First-principles data

Calculations on BaSrAu4Ag2Zn4 [C2/m] with PBEsol yield a mean atomic volume of 20.7 Å³ per atom.

Calculations on TaGe2 [Fddd] with HSE06 yield a mean atomic volume of 16.1 Å³ per atom. In the lab, TaGe2 (P6222) shows a volume of 15.79 Å³/atom (diffraction).